[r2SCAN] tetragonal thorium rhodium silicide ThRhSi (space group I4₁md), element: H: mean binding energy of the H that fills it = 0.39 eV
[r²SCAN+rVV10] monoclinic (H₃O)₂Sr(SO₄)₂ (space group C2): net moment = 0.00 μB per atom
[PBE] MnP-type IrSi (space group Pnma): bulk modulus = 210 GPa
[r2SCAN] NpPt15Al4 (space group Cmmm): energy of formation = -0.73 eV per atom
[r2SCAN] orthorhombic yttrium iridium arsenide YIrAs (space group Pnma): density = 10.51 g/cm³, energy above competing phases = 110 meV/atom, cohesive energy = 5.81 eV/atom, states at Fermi level = 0.43 per eV per atom
[r²SCAN+rVV10] tetragonal FePS₄ (space group P4̄2m): net moment = 0.00 μB per atom
[r²SCAN+U] LiNiO2 (space group I41/a): net moment = 0.00 μB per atom
[PBE] beta-tin germanium: energy of formation = 0.23 eV per atom
[r2SCAN] CuCrCl4 (space group P1): volume = 24.5 Å³ per atom
[PBE] Ta4WB4 (space group Immm): net moment = 0.00 μB per atom
[r2SCAN] orthorhombic MoGeSb (space group Pmmn): energy of formation = 0.03 eV per atom
[r2SCAN] β-LiAg (space group Pm3̄m): volume = 15.5 Å³ per atom [experiment: volume = 15.90 Å³/atom (diffraction)]
[r²SCAN+U] triclinic CuMnTeO₆ (space group P1): net moment = 0.22 μB per atom
[PBE] triclinic manganese fluoride Mn₃F₈ (space group P1̄): density = 3.39 g/cm³, energy above competing phases = 19 meV/atom, cohesive energy = 4.31 eV/atom
[r2SCAN] tetragonal sodium silver oxide NaAgO (space group I4/mmm): volume = 17.0 Å³ per atom [experiment: volume = 17.43 Å³/atom (diffraction)]
[r2SCAN] monoclinic KY(SO₄)₂ (potassium yttrium double sulfate) (space group C2): density = 3.14 g/cm³, energy above competing phases = 11 meV/atom, cohesive energy = 5.03 eV/atom
[r2SCAN] orthorhombic hafnium tantalum ruthenium boride HfTa₂Ru₂B₂ (space group Cmmm): largest atomic moment = 0.14 μB, magnetisation = 0.04 T, size of the spin polarisation at Fermi level = 25 %, lead of parallel spins over the best other order = 1.5 meV per magnetic atom
[r²SCAN+rVV10] rhombohedral Fr₃Ra₂SbBr₄ (space group R3̄m): volume = 39.9 Å³ per atom
[r²SCAN+U] rhombohedral manganese rhenium chloride MnReCl₆ (space group R3): largest atomic moment = 4.44 μB, magnetisation = 0.12 T, lead of parallel spins over the best other order = -66 meV per magnetic atom
[r²SCAN+U] Cs3NiSiO5 (space group P21/m): density = 4.25 g/cm³, energy above competing phases = 58 meV/atom
[r2SCAN] orthorhombic yttrium aluminum silicide Y₂AlSi₂ (space group Immm): net moment = 0.00 μB per atom
[r2SCAN] orthorhombic potassium zinc telluride K₂Zn₂Te₃ (space group Amm2): calculated band gap = 2.08 eV
[r2SCAN] orthorhombic Tl₄CuO₂I₂ (space group Ibam): calculated band gap = 1.09 eV
[HSE06 under pressure (with r²SCAN+rVV10's cells and pressures)] hexagonal KNaSeS (space group P6₃mc): HSE06 gap's slope with the logarithm of the volume = -0.07 eV, least direct HSE06 gap's slope with the logarithm of the volume = -0.07 eV